First-principles data

compound  space group  system  functional  remark  result  expt.
Ca$_{3}$MnO$_{4}$  C2/m, no. 12  -  HSE06  without scattering by spins  lattice thermal conductivity along the a axis at 300 K from the Boltzmann transport equation with HSE06 4.08 W/(m·K); bb component of the lattice thermal conductivity tensor at 300 K (BTE with HSE06 force constants) 5.17 W/(m·K); c-axis lattice thermal conductivity at 300 K from the Boltzmann transport equation with HSE06 3.74 W/(m·K); isotropic average of κ$_{l}$ at 300 K in the absence of isotopic disorder (HSE06 Boltzmann transport calculation) 4.36 W/(m·K); maximum directional lattice thermal conductivity κ$_{lat}$ at T = 300 K (BTE with HSE06 force constants) 5.17 W/(m·K)  -
NaTaB$_{4}$  P6/mmm, no. 191  -  the Boltzmann equation for a metal (on r2SCAN's electron-phonon coupling, with PBEsol's spin-orbit correction)  -  r2SCAN electron mean free path at 300 K, including any spin-orbit correction 41.9 nm; intrinsic (phonon-limited) resistivity ρ at 300 K 10.63 uOhm cm; line resistivity at 8 nm linewidth and 300 K (square cross-section, r2SCAN with any spin-orbit coupling correction) 34.0 uOhm cm; electron Drude lifetime τ$_{D}$ at T = 300 K from r2SCAN, with spin–orbit correction if any 53.9 fs; r2SCAN electrical resistivity anisotropy ratio (max/min, including any SOC correction) 7.27; r2SCAN electron-phonon resistivity at 300 K in the lowest-resistivity direction, including any SOC correction 7.57 uOhm cm  -
RbLaF$_{4}$  Pnma, no. 62  -  HSE06  -  lattice thermal conductivity along the a axis at 300 K from the Boltzmann transport equation with HSE06 1.66 W/(m·K); bb component of the lattice thermal conductivity tensor at 300 K (BTE with HSE06 force constants) 2.27 W/(m·K); c-axis lattice thermal conductivity at 300 K from the Boltzmann transport equation with HSE06 1.14 W/(m·K); phonon MFP at 50% of cumulative κ$_{L}$ at 300 K from the HSE06 Boltzmann transport equation 10.7 nm; isotropic average of κ$_{l}$ at 300 K in the absence of isotopic disorder (HSE06 Boltzmann transport calculation) 1.69 W/(m·K); Γ$_{4ph}$/Γ$_{total}$ of heat-carrying modes (300 K, BTE, HSE06) 8.0 %  -
Ru2B3  P63/mmc  (11-22) surface  r2SCAN  -  work function Φ 4.7 eV  -
(001) KSc(SO$_{4}$)$_{2}$ surface  C2/m, no. 12  -  r2SCAN+rVV10  may be polar  surface formation energy 1.2 J/m^2  -
Y$_{3}$Ru  Pnma, no. 62  -  PBEsol  -  formation enthalpy -0.3 eV atom⁻¹  -
gamma''-NbNi$_{3}$  -  -  r2SCAN  -  spectral width of the hyperbolic region 0.00 eV; chroma √(a*² + b*²) 2; lightness in CIE L*a*b* colour space 82; colour coordinate a* -1; CIELAB b* -2; plasma energy (minimum over polarisation directions) 3.54 eV  -
Cu$_{2}$CdGeTe$_{2}$S$_{2}$  C2, no. 5  -  HSEsol  -  formation enthalpy -0.4 eV atom⁻¹  -
hexagonal Sc$_{3}$In  P6$_{3}$/mmc, no. 194  -  r2SCAN+rVV10  -  formation enthalpy -0.4 eV atom⁻¹  -
CaSc$_{2}$O$_{4}$  Pnma, no. 62  -  GW (G0W0 from r2SCAN)  -  calculated energy gap 6.1 eV  -
Na$_{2}$CN$_{2}$  I4/mmm, no. 139  -  r2SCAN  -  ε$_{∞}$ (r2SCAN) 2.21  -
LaTi$_{4}$N$_{6}$  Cmcm, no. 63  -  r2SCAN, from the Fermi surface  -  direction-averaged plasma frequency 2.50 eV  -
zircon ScVO$_{4}$  -  -  r2SCAN  -  calculated energy gap 3.0 eV  optical gap = 3.49 eV (77 K, lowest band of the luminescence excitation spectrum)
Ba3Ir(CN)3  P63/m  -  r2SCAN, without spin-orbit coupling, averaged at 300 K, over all directions  -  average hole effective mass 1.70 mₑ  -
AsTeSe$_{2}$  P1, no. 1  -  HSE06 with spin-orbit coupling  -  proportion of conduction band edge spin polarization along one axis, HSE06 hybrid functional 79 %; conduction-band-edge spin splitting calculated with HSE06 120 meV; bandgap calculated using HSE06 with SOC 0.98 eV; valence-band-edge spin splitting calculated with HSE06 36 meV; HSE06 linear spin-splitting constant α$_{CBM}$ 0.462 eV Å; overall single-axis fraction of the CBM spin texture (HSE06) 79 %  -
(01-15) ordered LiTa$_{0.5}$Nb$_{0.5}$O$_{3}$ surface  R3, no. 146  -  r2SCAN  -  surface formation energy 1.2 J/m^2  -
Ni$_{7}$Ir  Fm-3m, no. 225  -  PBEsol  -  net spin moment 0.5 μ_B/atom  -
ZrGeSi  C2/c, no. 15  -  r2SCAN  -  clean-limit λ$_{L}$ (r2SCAN, SOC-corrected where applicable) 42 nm; clean-limit coherence length (r2SCAN, with any SOC correction) 1593 nm; λ$_{ep}$⟨(ħω)²⟩ in r²SCAN, including any correction for spin–orbit coupling 231 meV²; ω$_{log}$ (r2SCAN, with any SOC correction) 21.0 meV  -
Ti5CoSb2  I4/mcm  (310) surface  r2SCAN  -  surface formation energy 1.4 J/m^2  -
PbAl$_{2}$S$_{4}$  I422, no. 97  -  DD-RSH-CAM with spin-orbit coupling  -  calculated energy gap 2.7 eV  -
NaBiSe$_{2}$  R-3m, no. 166  -  Meep, on r2SCAN+rVV10 with the gap of HSE06  -  extinction ratio of the wire grid at 193 nm 6.2 dB; wire-grid polarizer transmittance at 193 nm 22 %  -
BaZnO$_{2}$  P3$_{1}$21, no. 152  -  r2SCANh  -  formation enthalpy -2.3 eV atom⁻¹  -
KGaTe$_{2}$  I-42d, no. 122  -  r2SCANh  -  volume per atom 36 Å³ per atom  -
(30-31) Mn$_{3}$Sn$_{2}$Ge surface  P6/mmm, no. 191  -  r2SCAN  -  work function Φ 4.4 eV  -
Mn4H7  P21/m  temperature: 300, grain: 20  r2SCAN+rVV10  without scattering by spins  largest eigenvalue of κ$_{lat}$ (r2SCAN, phonon BTE, T = 300 K) 4.11 W/(m·K); isotope-pure κ$_{ph}$ at T = 300 K, averaged over directions (BTE, r2SCAN) 3.74 W/(m·K); lattice thermal conductivity along the a axis at 300 K from the Boltzmann transport equation with r2SCAN 3.32 W/(m·K); lattice contribution to the thermal conductivity along b at 300 K (Boltzmann transport, r2SCAN meta-GGA) 4.11 W/(m·K); c-axis lattice thermal conductivity at 300 K from the Boltzmann transport equation with r2SCAN 3.65 W/(m·K)  -
spinel ZnFe$_{2}$O$_{4}$  Fd-3m, no. 227  -  HSE06  -  frequency of the highest optical mode at Γ calculated with the HSE06 hybrid functional, neglecting LO–TO splitting 672 1/cm; IR intensity of the strongest mode (HSE06) 3501 km/mol per formula unit; total IR intensity per unit volume (HSE06) 77.70 km/mol per Å³; strongest IR line intensity normalized to the sum of all IR intensities, calculated with HSE06 60 %; HSE06 frequency of the most intense IR mode 310 1/cm  highest zone-centre phonon = 647 cm⁻¹ (spinel, 300 K, Raman spectroscopy)
Hf$_{2}$Pd  I4/mmm, no. 139  -  Ziman's formula (on r2SCAN's electron-phonon coupling, with PBEsol's spin-orbit correction)  -  r2SCAN phonon-limited temperature coefficient of resistivity α at 300 K with any correction for spin-orbit coupling 0.347 % per K  -
BiWSbO$_{6}$  C2, no. 5  -  HSE06  -  formation enthalpy -1.6 eV atom⁻¹  -
ordered BeSiAs$_{0.5}$P$_{1.5}$  C2, no. 5  -  r2SCANh  -  formation enthalpy -0.4 eV atom⁻¹  -
Na$_{4}$SnO$_{3}$  Cc, no. 9  -  r2SCAN  -  bulk modulus B 39 GPa  -
ZnV4(PO4)6  P-1  -  r2SCAN+U  -  bulk modulus B 106 GPa  -
Y$_{4}$InSe$_{3}$  I4/mmm, no. 139  -  r2SCAN  -  e-ph-limited resistivity at 300 K, minimised over current direction 29.67 uOhm cm  -